Calculated properties

Task: estimate the r²SCAN result for Pb2ZnSe3 (Cc) (on the lattice of Cd2ZnSe3) (remark: without LO-TO splitting).
Answer: top zone-centre optical mode 264 cm⁻¹

Task: estimate the CHGNet 0.3.0 (machine-learned potential) result for calcium telluride (CaTe) (P63/mmc) (remark: without LO-TO splitting).
Answer: top zone-centre optical mode 199 cm⁻¹

Task: estimate the HSE06+D3 result for cyanogen (C2N2) (Pbca) (remark: without LO-TO splitting).
Answer: top zone-centre optical mode 2493 cm⁻¹
In the lab, it shows a highest zone-centre phonon of 2340 cm⁻¹ (20 K, Raman spectroscopy).

Task: estimate the PBEsol result for K2HfTeO6 (Fm-3m) (+2.4% uniaxial strain along [001], other dimensions held) (remark: without LO-TO splitting).
Answer: top zone-centre optical mode 801 cm⁻¹

Q: What does rVV10 give for Ti2PtS4Se2 (P3m1) (on the lattice of Hf2PtS4Se2) (remark: without LO-TO splitting)?
A: The top zone-centre optical mode is 298 cm⁻¹.

Task: estimate the HSE12s result for Rb2KAu3Bi2 (R-3m) (remark: without LO-TO splitting).
Answer: top zone-centre optical mode 156 cm⁻¹

Task: estimate the AM05 result for Ba2SrAs2 (P-3m1) (remark: without LO-TO splitting).
Answer: top zone-centre optical mode 145 cm⁻¹

Q: What does r²SCAN give for A15 Ta3Au (Pm-3n) (+1% uniaxial strain along [001], other dimensions held) (remark: without LO-TO splitting)?
A: The top zone-centre optical mode is 224 cm⁻¹.